DFT results

Within PET-OMat-S (machine-learned potential), monteponite (cadmium oxide) (+2.4% biaxial strain in the (001) plane) (remark: without LO-TO splitting) is found to have a highest zone-center phonon frequency of 298 cm-1. As measured, unstrained CdO (rocksalt, Fm-3m) has a highest zone-centre phonon of 262 cm⁻¹ (infrared measurements).
Within rVV10, Ga₄TeS₃ (P3m1) (-2.25% biaxial strain in the (0001) plane, other dimensions held) (remark: without LO-TO splitting) is found to have a highest zone-center phonon frequency of 332 cm-1.